Calculated properties

Task: estimate the HSE06 hybrid DFT result for trigonal Ru₄Rh (#164).
Answer: D(E) averaged from about 0.4 eV below to about 0.4 eV above EF 0.719 states/eV per atom

Task: estimate the mBEEF result for neutral Ru on the Co site in cubic RuCoGaSi (#216) (32-atom host supercell).
Answer: D(E) averaged from about 0.4 eV below to about 0.4 eV above EF 0.314 states/eV per atom

Task: estimate the DFT (PBEsol) result for a neutral Te vacancy (next to 2 Nb and 1 Re) in orthorhombic NbReS₂Te₂ (#44) (36-atom host supercell).
Answer: D(E) averaged from about 0.4 eV below to about 0.4 eV above EF 0.545 states/eV per atom

Q: What does HISS give for a neutral Al vacancy (4-fold site) in tetragonal BaAgAl₃ (#107) (25-atom host supercell)?
A: The D(E) averaged from about 0.4 eV below to about 0.4 eV above EF is 0.326 states/eV per atom.

Q: What does DFT (PBEsol) give for substitutional Ni on the Co site (16-fold site) in cubic ZrCo₅ (#216) (1 out of 20)?
A: The D(E) averaged from about 0.4 eV below to about 0.4 eV above EF is 1.380 states/eV per atom, the DOS spin polarization near EF is -67.92 %, the total spin magnetic moment of the cell is 24.89 μB and the maximum atom-resolved spin moment is 1.673 μB.

Task: estimate the HSE06 hybrid DFT result for substitutional Zn on the Al site (11-fold site) in epsilon-Fe₅Al₈ (1 out of 16).
Answer: D(E) averaged from about 0.4 eV below to about 0.4 eV above EF 0.293 states/eV per atom, DOS spin polarization near EF -15.43 %, total spin magnetic moment of the cell 21.47 μB and maximum atom-resolved spin moment 2.772 μB

Q: What does rev-vdW-DF2 give for substitutional Zn on the W site in hexagonal WAl₅ (#182) (1 out of 8)?
A: The D(E) averaged from about 0.4 eV below to about 0.4 eV above EF is 0.260 states/eV per atom.

Q: What does r2SCAN meta-GGA give for substitutional vanadium on the Ti site (5-fold site) in hexagonal Ti₅P₃ (#193) (1 out of 20)?
A: The D(E) averaged from about 0.4 eV below to about 0.4 eV above EF is 0.784 states/eV per atom.

Q: What does DFT (PBEsol) give for Ta4Mo3Ir (Pmmm)?
A: The D(E) averaged from about 0.4 eV below to about 0.4 eV above EF is 0.545 states/eV per atom, the VRH shear modulus G is 106.1 GPa, the polycrystalline Young's modulus (Hill) is 280.3 GPa, the Poisson's ratio (Voigt–Reuss–Hill average) is 0.321, the longitudinal sound velocity vl (polycrystalline) is 5.103 km/s and the S-wave velocity of the polycrystalline material is 2.622 km/s.

Task: estimate the r2SCAN meta-GGA result for orthorhombic Ti₃Pt₂PdZnIn₂ (#38).
Answer: D(E) averaged from about 0.4 eV below to about 0.4 eV above EF 0.652 states/eV per atom

Task: estimate the MS-B86bl result for substitutional P on the C site (site 4 of 4) in rhombohedral Ta₄V₃C₇ (#166) (dopant: P, 4.76%).
Answer: D(E) averaged from about 0.4 eV below to about 0.4 eV above EF 0.450 states/eV per atom

Q: What does BEEF-vdW give for monoclinic Sn₂ReWS₆Se₂ (#8)?
A: The D(E) averaged from about 0.4 eV below to about 0.4 eV above EF is 0.353 states/eV per atom and the ΔE_mix vs. C2/m SnWS₃Se and C2/m SnReS₃Se is 0.410 meV per atom.

Q: What does r2SCAN meta-GGA give for substitutional Ga on the Si site (site 5 of 5) in monoclinic W₃Si₅C₈ (#8) (1 out of 10)?
A: The D(E) averaged from about 0.4 eV below to about 0.4 eV above EF is 0.183 states/eV per atom.

Task: estimate the HSEsol result for L12 Fe₃Ge.
Answer: D(E) averaged from about 0.4 eV below to about 0.4 eV above EF 0.269 states/eV per atom, DOS spin polarization near EF -3.74 % and maximum atom-resolved spin moment 2.857 μB
Experimentally, it has an ordered moment of 2.2 μB (for Fe, by magnetisation measurements).

Task: estimate the r2SCAN+rVV10 result for a neutral O vacancy (next to 4 Mg and 2 Mn) in tetragonal Mg₆CrMnO₈ (#123) (32-atom host supercell).
Answer: D(E) averaged from about 0.4 eV below to about 0.4 eV above EF 0.120 states/eV per atom, DOS spin polarization near EF -25.49 %, total spin magnetic moment of the cell 17.26 μB and maximum atom-resolved spin moment 4.176 μB

Q: What does rVV10 give for the neutral O interstitial in trigonal TaMo₃Se₇Te (#156) (36-atom host supercell) (remark: doubtful: the cells may differ in a second way, such as a distortion that only some of them made, so their differences needn't come from the stated change)?
A: The D(E) averaged from about 0.4 eV below to about 0.4 eV above EF is 0.276 states/eV per atom.